DFT results

1. Mo3Ru2Al intermetallic (#123): PBEsol bulk modulus 245 GPa
2. titanium tantalum niobium nitride (TiTaNb2N4) (#99): PET-OMat-S (machine-learned potential) bulk modulus 289 GPa
3. K4H3Cl (#221): PBEsol bulk modulus 17 GPa
4. rubidium tantalum oxide (Rb3TaO8) (#121): PET-OMAD-S (machine-learned potential) bulk modulus 33 GPa
5. fcc Al: PBE bulk modulus 79 GPa [experimental value: bulk modulus 76 GPa (fcc, 298 K, from elastic constants)]
6. Ca2BeN2 (I4/mmm): PBEsol bulk modulus 93 GPa
7. TiNiSi (F-43m): PBEsol bulk modulus 171 GPa
8. tin silicide (SnSi7) (#115): PBEsol bulk modulus 84 GPa
9. Al2AsSb (P-4m2), +1.5% biaxial strain in the (001) plane: PBEsol bulk modulus 58 GPa
10. RhAl (P63/mmc): r2SCAN bulk modulus 190 GPa
11. Cu (#225): SevenNet-l3i5 (machine-learned potential) bulk modulus 155 GPa [experimental value: bulk modulus 140 GPa (cold-drawn)]
12. HfTaCu2 intermetallic (#187): PET-OMAD-S (machine-learned potential) bulk modulus 137 GPa
13. Cu3Sn intermetallic (#221): PET-OMAD-S (machine-learned potential) bulk modulus 113 GPa [experimental value: Cu3Sn (Pmmn): bulk modulus 113.8 GPa (ultrasonic pulse-echo)]
14. CsCl-type NiAl: PET-OMAD-S (machine-learned potential) bulk modulus 156 GPa [experimental value: bulk modulus 166 GPa]
15. rhombohedral Ni3Se2: PET-OMAD-S (machine-learned potential) bulk modulus 120 GPa
16. fluorite-type NbH2 (Fm-3m): PBEsol bulk modulus 193 GPa